Simulation summary

* Fe2P-type barium chloride: r2SCAN formation energy per atom -2.94 eV atom⁻¹; vs expt.: BaCl2 (C23, Pnma): formation enthalpy -2.97 eV/atom (298 K)
* BaRbAsO4 [C2/m]: HSE06 magnetization M 0.00 μB per atom
* CuAcCl4 [I4_1/a]: HSE06 theoretical Eg (direct) 4.58 eV
* CoCrSiP [P2_1]: r2SCAN B0 169 GPa
* HfBaCl6 [P-31c]: HSE06 theoretical energy gap 5.59 eV
* V2TeI2 [P-3m1]: r²SCAN+rVV10 ρ 5.64 g/cm³, formation energy ΔEcp relative to the most competing phases 58 meV atom⁻¹, cohesion energy 3.76 eV atom⁻¹
* TiOsP [P-62m]: PBE formation energy per atom -0.84 eV atom⁻¹
* AuNi3Si6 [R-3m]: r2SCAN G-modulus 64.9 GPa, E 172 GPa
* GdHg3 [Pm-3m]: r2SCAN B0 61 GPa
* CsPt3Pb [P-3m1], no spin: r2SCAN ρ 8.69 g/cm³, cohesion energy 4.19 eV atom⁻¹, electronic DOS g(EF) 0.91 per eV per atom
* LiCrS2 [Fd-3m]: r2SCAN largest local moment 2.81 Bohr magnetons, Js 0.55 T, energy gain of the FM state over the most stable alternative spin configuration 4 meV per magnetic atom; vs expt.: LiCrS2 (phase not stated): ordered moment 2.26 μB (for Cr, 4.2 K)
* rhombohedral BiAlO3 [R3c]: HSE06 theoretical energy gap 4.14 eV
* magnesium chromate (MgCrO4) [Cmcm]: HSE06 theoretical energy gap 3.78 eV
* cuprous sulfate (Cu2SO4) [Fddd]: r²SCAN+rVV10 G-modulus 24 GPa, E 66 GPa
* Al2PtEu [Cmcm]: r2SCAN B0 69 GPa
* dibarium ferrite (Ba2Fe2O5) [Pmma]: r²SCAN+U formation energy per atom -2.34 eV atom⁻¹
* Fr4SnTe2Se [Cm]: HSE06 theoretical Eg (direct) 2.50 eV
* AgYSe2 [I4_1/amd]: an optimally tuned hybrid with spin-orbit coupling theoretical energy gap 1.74 eV
* NbMo3Tc3 [P-6m2]: r²SCAN+rVV10 magnetization M 0.00 μB per atom
* In3GaP4 [I-42m]: HSE06 with spin-orbit coupling theoretical energy gap 1.57 eV; vs expt.: In0.75Ga0.25P (P63mc): band gap 1.6 eV (nanostructure, 10 K, photoluminescence assigned to band-to-band emission)
* MnCsO3 [Pbcm]: r2SCAN largest local moment 1.28 Bohr magnetons, Js 0.00 T, energy gain of the FM state over the most stable alternative spin configuration -27 meV per magnetic atom
* TcWNa2O6 [P2_1/c]: r²SCAN+U magnetization M 0.00 μB per atom
* BiTa [P4/nmm]: PBE ρ 12.44 g/cm³, cohesion energy 5.22 eV atom⁻¹, electronic DOS g(EF) 1.04 per eV per atom
* PbNa3RbO3 [P2_1]: r2SCAN theoretical energy gap 2.48 eV